First-principles data

With r2SCAN+rVV10, we obtain for Sr2GaGeP (Cmc21) a B0 of 44 GPa.

With r2SCAN, with HSE06's ε∞, we obtain for Li2MnSnSe4 (I-4) a static relative permittivity of 7.6.

Calculations on the (211) surface of Cu2MgSnTe4 (I-4) with r2SCAN+rVV10 yield a surface energy γ of 0.52 J/m².

With HSE06, we obtain for YPtSb (F-43m) a calculated min. direct gap of 0.79 eV. Experiment gives it a band gap of 0.16 eV (high-temperature resistivity).

Calculations on NaTlTe (P4/nmm) with HSE06+D3 yield a calculated band gap of 1.58 eV.

Calculations on ZnMnO3 (R-3) with r2SCAN with independent particles and HSE06's gap yield an Abbe number Vd of 13.3, a spread in the absorption edge across light polarizations of 0.08 eV, an ion-clamped dielectric constant within the independent-particle approximation (IPA) of 5.91, a photovoltaic efficiency limit for an absorber thickness of 30 nm of 0.6 % and an optical absorption coefficient α at 589 nm of 0.00 per μm.

With r²SCAN, we obtain for Li2Ni2N (P4/mmm) a volume of 10.6 Å^3/atom.

With r2SCAN+U, we obtain for Sr2BiVO6 (Cmc21) a density ρ of 5.33 g/cm³ and an energy relative to the most stable decomposition products of -2 meV/atom.

With r²SCAN, we obtain for the L12 ScIr3(221) surface a surface energy γ of 2.32 J/m².

With r²SCAN, we obtain for Fe3AlSi2 (P4/mmm) an enthalpy of formation of -0.27 eV/atom.

Calculations on the AgCdGaTe3(51-2) surface (Cm) with r2SCAN+rVV10 yield a surface energy γ of 0.38 J/m².

With r2SCAN+U+rVV10, we obtain for Ti3GeO8 (C222) an a-axis lattice thermal conductivity κ_lat at 300 K (r2SCAN+U, phonon BTE) of 14.85 W m-1 K-1, a b-axis lattice thermal conductivity κl at T = 300 K from Boltzmann transport theory at the r²SCAN+U level of 9.99 W m-1 K-1, a c-axis lattice thermal conductivity at 300 K from the Boltzmann transport equation with r2SCAN+U of 14.81 W m-1 K-1, a four-phonon scattering fraction for heat-carrying modes at 300 K from the Boltzmann transport equation with r2SCAN+U of 6.0 %, a phonon mean free path at 50% cumulative lattice thermal conductivity at 300 K (BTE, r2SCAN+U) of 43.4 nm and an average κL at 300 K without isotope scattering (r2SCAN+U, phonon BTE) of 13.31 W m-1 K-1.

With r2SCAN+U, we obtain for NiNb2O4(SeO3)2 (P-1) a magnetic moment per atom of 0.00 Bohr magnetons per atom.

Calculations on Bi10Te3 (R-3m) with r²SCAN yield a width of the spectral range with hyperbolic behavior of 0.00 eV, a CIELAB chroma of 5, a lightness L* of 87, a redness (a*) of -3, a b* (yellowness/blueness) of -4 and a solar absorptance of a flat surface of 35 %.

With r²SCAN, we obtain for the (101) surface of VO (Pmmn) an IP of 1.98 eV.

With r²SCAN, we obtain for the NdGeSi(015) surface (Imma) (remark: perhaps lowered by a distortion) a surface energy γ of 0.72 J/m².

With Boltzmann transport at a constant relaxation time (r2SCAN's bands fitted to HSE06's, with spin-orbit coupling), we obtain for Al2SnTe (I-42d) (temperature: 600, bands: hse06, doping: 19) a CRTA Seebeck coefficient α at nh = 10¹⁹ cm⁻³ and T = 600 K of 393 uV/K, a hole inertial (conductivity) effective mass at 600 K for p = 10¹⁹ cm⁻³ of 0.55 m_e, a p-type complexity factor Nv*K* at 600 K and p = 10¹⁹ cm⁻³ of 2.6, a maximum p-type power factor at 600 K (τ = 10 fs) of 32.4 μW/(cm K²), a peak thermoelectric power factor (PF) for holes along the most favourable axis at 600 K with a constant relaxation time of 10 fs of 36.0 μW/(cm K²) and a ratio of the maximum p-type power factor along the best axis to the worst-axis power factor at the same carrier concentration and 600 K of 1.2.

Calculations on Ca2Sn3O8 (C2/m) with HSE06 yield a calculated min. direct gap of 4.60 eV.

Calculations on monoclinic indium germanate with HSE06 (remark: without LO-TO splitting) yield a highest-frequency Γ mode without LO–TO splitting of 1030 cm-1.

With r2SCAN+rVV10, we obtain for AgTaS2 (P63/mmc) a magnetic moment per atom of 0.00 Bohr magnetons per atom.

With r2SCAN+rVV10, we obtain for the (013) face of P2S3 (diphosphorus trisulfide) (Pnma) (remark: perhaps lowered by a distortion) a surface energy γ of 0.19 J/m².

Calculations on chalcopyrite lithium gallium telluride with phonons at Γ and the response to a field (r2SCAN+rVV10) yield an εs (AMSET input) of 9.0 and a ħω_po of 27 meV.

With r2SCAN+DMFT at 600 K with a fixed double counting, paramagnetic, with an assumed rate for phonons, we obtain for NbMn2Ni9 (P4/mmm) (double counting: fixed, bands: r2scan, kelvin: 600) a DMFT resistivity at 600 K of 119 μΩ cm and a thermopower at 600 K from DMFT of 10.1 uV/K.

Calculations on Ga4GeSb2Te (I-4) with r²SCAN yield a magnetic moment per atom of 0.00 Bohr magnetons per atom.